* HfS₈Sn₂Zr [P2/m], neutral missing Sn atom (site 2 of 2), 24-atom simulation cell: r2SCAN0 computed maximum gap around the Fermi energy 1.631 eV, computed HOMO-LUMO gap 1.631 eV, net magnetic moment of the simulation cell (spin only) 0.000 μB, maximum site-projected spin moment 0.000 μB
* Ba2ZrSnO6 [Fm-3m], Se substituting for O, 1 in 24: HSE06 computed maximum gap around the Fermi energy 4.744 eV, computed HOMO-LUMO gap 4.744 eV [measured: undoped BaZr0.5Sn0.5O3 (alloy, Pm-3m): band gap 4.2 eV (UV-vis diffuse reflectance at room temperature)]
* Cs₂GeP₂ [Ibam], Al on the Ge site, substituted fraction x = 1/6: HSE06 computed maximum gap around the Fermi energy 1.794 eV, computed HOMO-LUMO gap 0.000 eV
* CrLiO₇P₂ [P2₁]: PBEsol computed maximum gap around the Fermi energy 1.586 eV, computed HOMO-LUMO gap 1.586 eV
* beta-GaSe [P63/mmc], Mo substituting for Ga, 1 in 16: r2SCAN+D3(BJ) (remark: doubtful) computed maximum gap around the Fermi energy 0.388 eV [measured: undoped GaSe (P63/mmc): band gap 2.0 eV]
* Ag₄CdGe₂S₇ [Cc], As on the S site (site 2 of 7), substituted fraction x = 1/14: HISS computed maximum gap around the Fermi energy 1.131 eV, computed HOMO-LUMO gap 1.131 eV, net magnetic moment of the simulation cell (spin only) 1 μB, maximum site-projected spin moment 0.335 μB
* Ge₂Na₂O₇Zr [P1̄]: HSE06 computed maximum gap around the Fermi energy 5.681 eV, computed HOMO-LUMO gap 5.681 eV
* MgSeO4 [Pnma], Zn substituting for Mg, 1 in 8: HSE06 computed maximum gap around the Fermi energy 5.559 eV, computed HOMO-LUMO gap 5.559 eV